Simulation summary

Compound, Space group, Case, expt., Method, Remark, Result
cubic AlGaNb6, Pm-3, at the lattice parameters of Nb6AlSn, -, PBEsol, -, density of states within about 0.2 eV of the Fermi level 1.487 states/eV per atom
orthorhombic GeMoSi2Ti4, Imm2, -, -, HSE06, -, density of states within about 0.2 eV of the Fermi level 0.454 states/eV per atom
tetragonal InPd6Te, P4/mmm, -, -, PBEsol, -, density of states within about 0.2 eV of the Fermi level 0.520 states/eV per atom; shear modulus (Hill average) 50.92 GPa; Young's modulus (Hill average) 138.8 GPa; elastic constant C11 220.3 GPa; elastic constant C12 141.9 GPa; elastic constant C13 144.9 GPa
trigonal C2Hf3O2Sc, P3m1, -, -, mBEEF, -, density of states within about 0.2 eV of the Fermi level 0.284 states/eV per atom
NiCu3, Pmm2, -, -, PBEsol, -, density of states within about 0.2 eV of the Fermi level 0.569 states/eV per atom; mean Fermi velocity 4.474 10⁵ m/s
tetragonal Ag2Pd3, P4/mmm, +1% isotropic strain within the (001) plane, -, r2SCAN, -, "density of states within about 0.2 eV of the Fermi level 0.769 states/eV per atom; energy relative to the unstrained cell 1.389 meV/atom; mean in-plane stress, positive in tension 1.044 GPa"
tetragonal AsCuHfSi, P4/nmm, "[001], [100] shear strain component = +1.5%", -, HSE06, -, density of states within about 0.2 eV of the Fermi level 0.102 states/eV per atom
rocksalt zirconium nitride, Fm-3m, -, -, r2SCAN, -, density of states within about 0.2 eV of the Fermi level 0.323 states/eV per atom; mean Fermi velocity 10.48 10⁵ m/s
trigonal Nb2ScTa6, P-3m1, -2% [11-20] uniaxial strain, -, r2SCAN, -, "density of states within about 0.2 eV of the Fermi level 1.119 states/eV per atom; energy relative to the unstrained cell 2.635 meV/atom; uniaxial stress, positive in tension -2.274 GPa"
Ir7Al3, C2/m, -1% biaxial strain in the (010) plane, -, PBEsol, -, "density of states within about 0.2 eV of the Fermi level 0.497 states/eV per atom; energy relative to the unstrained cell 3.900 meV/atom; mean in-plane stress, positive in tension -4.734 GPa"
CsCl-type ruthenium aluminide, -, -, "shear modulus 106 GPa (polycrystal, experimental column of Table 8), Young's modulus 271 GPa (polycrystal, experimental column of Table 8)", r2SCAN, -, density of states within about 0.2 eV of the Fermi level 0.749 states/eV per atom; mean Fermi velocity 5.875 10⁵ m/s; shear modulus (Hill average) 118.7 GPa; Young's modulus (Hill average) 302.5 GPa; elastic constant C11 352.5 GPa; elastic constant C12 158.9 GPa
tetragonal Au4Nb, I4/mmm, -, -, PBEsol, -, density of states within about 0.2 eV of the Fermi level 0.484 states/eV per atom
monoclinic AsSr, C2/m, -, -, HSE06, "doubtful: the average over energy may be far from the value at the Fermi level itself, and can even change the other way", density of states within about 0.2 eV of the Fermi level 0.335 states/eV per atom
tetragonal AuCrMg2N, P4/mmm, -, -, PBEsol, not the ground state, density of states within about 0.2 eV of the Fermi level 0.524 states/eV per atom; spin polarisation near the Fermi level -1.76 %; shear modulus (Hill average) 62.22 GPa; Young's modulus (Hill average) 153.0 GPa; elastic constant C11 152.6 GPa; elastic constant C12 32.51 GPa
trigonal FeNi2, P-3m1, -, -, PBEsol, -, density of states within about 0.2 eV of the Fermi level 0.903 states/eV per atom; mean Fermi velocity 3.436 10⁵ m/s; spin polarisation near the Fermi level -51.32 %; largest spin moment on one atom 2.397 μB; magnetocrystalline anisotropy (positive for an easy axis) 0.103 meV/atom; magnetocrystalline anisotropy per volume (positive for an easy axis) 1.556 MJ/m³
tetragonal CrIr2Zn, P4/mmm, -, -, vdW-DF-cx, -, density of states within about 0.2 eV of the Fermi level 0.669 states/eV per atom; mean Fermi velocity 4.957 10⁵ m/s